formula	symmetry	system	experimental value	theory	calculated Eg^dir [eV]
Cd4P6ICl	C2	-0.8% biaxial strain in the (010) plane	-	DFT (r2SCAN)	1.865
Zr3Ge3N8	R3	-	-	HSE06@PBE	2.370
HfPtS4	P2/m	-	-	GW (G0W0@PBE)	1.494
K2Au4CdS4	Ibam	+1.5% biaxial strain in the (010) plane	-	HSE06@PBE	2.965
In3GaSe3S	P3m1	-	-	hybrid DFT (HSE06)	1.333
BiAlO3	R32	-	-	HSE06@PBE	2.140
paraelectric LN	R-3c	at 6 GPa	LiNbO3 (R3c) at ambient pressure: smallest direct gap 3.8 eV (single crystal, optical absorption)	DFT (PBEsol)	2.718
thortveitite-type indium germanate	-	+2.4% uniaxial strain along [001], other dimensions held	unstrained In2Ge2O7 (C2/m): band gap 4.43 eV	DFT (PBEsol)	1.799
rock-salt barium telluride	Fm-3m	-	-	PBE0	3.470
ordered Bi2Se0.5Te2.5	-	2D slab, +2% uniaxial strain along a shortest lattice vector, other dimensions held	-	PBEsol+D3	1.138
Y2ScInN4	R3m	-	-	SCAN	1.908
cubic PTO	-	started as Pmmm	-	DFT (LDA)	1.553
ordered Al0.5In0.5N	R3m	+2% biaxial strain in the (0001) plane	Al0.5In0.5N (alloy, wurtzite, P63mc): optical gap 2.56 eV (film, sputtered on sapphire, degenerate n-type 10^20-10^21 cm-3, Burstein-Moss shifted)	HSE06@PBE	1.887
Ga2Al2SbAs3	Fmm2	+3.6% shear strain between [001] and [010]	-	DFT (PBEsol)	0.568
cadmium metastannate	Pnma	-	optical gap 3.0 eV (at an unstated temperature)	PBE+D3(BJ)	0.612
rhombohedral germanium monotelluride	-	+1% biaxial strain in the (0001) plane	-	GW (G0W0@PBE)	0.514